| crystal | symmetry | case | functional | remark | result | lab value |
|---|---|---|---|---|---|---|
| triclinic MgCdHgSeTe$_{2}$ | No. 1 | - | DFT-LDA | - | volume 31.2 Å³ per atom | - |
| Ta5Ru | Cmmm | - | BEEF-vdW | - | volume 17.5 Å³ per atom | - |
| rhombohedral NaLi$_{2}$P | No. 160 | - | GGA-PBEsol | - | shear modulus (Hill average) 18.93 GPa; Young's modulus (Hill average) 45.59 GPa; elastic constant C11 86.56 GPa; elastic constant C12 15.75 GPa; elastic constant C13 1.90 GPa | - |
| orthorhombic ZrNbGe$_{2}$O$_{8}$ | No. 71 | at 5 GPa | GGA-PBEsol | - | lowest optical phonon at the zone centre (negative if imaginary) 124.9 cm⁻¹ | - |
| trigonal Se | No. 152 | +4.5% biaxial strain in the (0001) plane, other dimensions held | HSE06+D3(BJ) | - | calculated band gap 1.82 eV | unstrained Se (hexagonal selenium, P3121): band gap 1.8 eV (quoted experimental value) |
| monoclinic Pb$_{4}$Zn$_{2}$S$_{3}$Se$_{3}$ | No. 12 | on the lattice of Pb4Sn2S3Se3 | HSE12s+SOC | - | calculated smallest direct gap 0.883 eV | - |
| cubic CrAg$_{3}$S$_{4}$ | No. 215 | - | PBEsol+SOC | - | density of states within about 0.2 eV of the Fermi level 0.515 states/eV per atom; largest spin moment on one atom 1.366 μB; largest orbital moment on one atom, in size 0.027 μB | - |
| cubic ZrC | - | +1.5% biaxial strain in the (110) plane | r²SCAN | without LO-TO splitting | top optical phonon 405 cm⁻¹ | unstrained ZrC (Fm-3m): zone-centre TO phonon 13 THz, or 434 cm⁻¹ (zone-centre optical mode, TO and LO not distinguished) |
| trigonal PbGe$_{2}$SSe$_{2}$ | No. 164 | - | GGA-PBEsol | - | elastic constant C33 102.1 GPa; elastic constant C44 61.78 GPa; Poisson's ratio (Hill average) 0.230; longitudinal speed of sound in a polycrystal 4.209 km/s; transverse speed of sound in a polycrystal 2.493 km/s; elastic Debye temperature 290.3 K | - |
| α-Bi$_{2}$SeO$_{5}$ | - | +4.5% biaxial strain in the (001) plane | r2SCAN+D3(BJ) | without LO-TO splitting | top optical phonon 813 cm⁻¹ | - |
| trigonal Al$_{2}$B$_{2}$P$_{3}$As | No. 156 | - | HISS | - | calculated band gap 1.00 eV | - |
| rhombohedral BaIrNiCu | No. 160 | +1.6% biaxial strain in the (0001) plane, other dimensions held | mBEEF | - | density of states within about 0.2 eV of the Fermi level 0.690 states/eV per atom; mean Fermi velocity 2.410 10⁵ m/s; energy relative to the unstrained cell 9.771 meV/atom; mean in-plane stress, positive in tension 4.601 GPa | - |
| rhombohedral RuTi | No. 166 | - | r²SCAN | - | lattice constant a 4.338 Å; lattice constant c 5.321 Å; density 8.555 g/cm³; mean distance to the nearest neighbour 2.657 Å; mean distance from Ti to its 8 nearest neighbours 2.658 Å | - |
| MgScSn2 | P4/mmm | - | DFT-LDA | - | energy of formation -0.47 eV per atom | - |
| orthorhombic AgInSeTe | No. 24 | - | AM05 | doubtful: it includes the strain energy of another functional's geometry | energy of formation -0.30 eV per atom | - |
| zinc blende InP | No. 216 | +5.4% shear strain between [001] and [110] | Vashishta (force field) | - | energy relative to the unstrained cell 8.470 meV/atom; shear stress 1.977 GPa | - |
| rhombohedral Mg$_{3}$SnTe$_{4}$ | No. 166 | - | r²SCAN | - | volume 28.0 Å³ per atom | - |
| Al2SeSCl2 | P-1 | - | HSE06+D3 | - | highest zone-centre vibration of the computed cell 576.8 cm⁻¹; energy of mixing from AlSCl and AlSeCl in the C2/m structure 0.620 meV/atom | - |
| tetragonal Mg$_{2}$Zn$_{2}$SeTe$_{3}$ | No. 115 | - | r²SCAN | - | calculated smallest direct gap 2.200 eV | - |
| hexagonal CaCuP | No. 194 | - | MS0 | - | density of states within about 0.2 eV of the Fermi level 0.093 states/eV per atom | - |
| hexagonal BaSrMg$_{4}$Ag$_{6}$ | No. 191 | - | PET-OMat-S (machine-learned potential) | - | elastic constant C44 21.84 GPa; highest zone-centre vibration of the computed cell 258.9 cm⁻¹; energy of mixing from SrMg2Ag3 and BaMg2Ag3 in the P6/mmm structure 0.190 meV/atom; Poisson's ratio (Hill average) 0.298; longitudinal speed of sound in a polycrystal 3.665 km/s; transverse speed of sound in a polycrystal 1.968 km/s | - |
| orthorhombic Sc$_{2}$Co$_{3}$Ir$_{3}$B$_{4}$ | No. 65 | - | AM05 | doubtful: the cell and its end members may not have kept one structure | energy of mixing from ScIr3B2 and ScCo3B2 in the P6/mmm structure 5.829 meV/atom | - |
| rhombohedral Mg$_{2}$LuNbO$_{6}$ | No. 146 | - | r²SCAN | - | volume 11.4 Å³ per atom | - |
| trigonal MgCd$_{2}$ZnS$_{4}$ | No. 156 | - | GGA-PBEsol | without LO-TO splitting | top optical phonon 367 cm⁻¹ | - |
| tetragonal NiIn$_{4}$Cu$_{2}$ | No. 139 | - | r²SCAN | - | energy of formation 0.00 eV per atom | - |
| MoCo3Si4 | R3 | - | r²SCAN | without LO-TO splitting | top optical phonon 455 cm⁻¹ | - |
| SnSi5C6 | Pmm2 | - | DFT-LDA | without LO-TO splitting | top optical phonon 896 cm⁻¹ | - |
| Na2MgGeTe4 | I-4 | - | PBEsol0 | - | volume 33.6 Å³ per atom | - |
| trigonal DyNi2O6 | P-31m | - | CHGNet 0.3.0 (machine-learned potential) | without LO-TO splitting | top optical phonon 638 cm⁻¹ | - |
| HfAlC2 | P4/mmm | - | r2SCAN+rVV10 | - | volume 11.3 Å³ per atom | - |
| hexagonal Mg$_{3}$Sc$_{3}$Pt$_{2}$ | No. 189 | - | DFT-LDA | - | volume 19.4 Å³ per atom | - |
| trigonal Mg$_{2}$Au$_{3}$Sb | No. 164 | on the lattice of Mg2Ir3Sb | r²SCAN | - | density of states within about 0.2 eV of the Fermi level 0.256 states/eV per atom; Drude plasma energy (mean over directions) 6.450 eV; Drude plasma energy (in the basal plane) 6.239 eV; Drude plasma energy (along c) 6.853 eV; resistivity times mean free path, ρλ (mean over directions) 12.00 10⁻¹⁶ Ω m²; resistivity times mean free path, ρλ (in the basal plane) 12.50 10⁻¹⁶ Ω m² | - |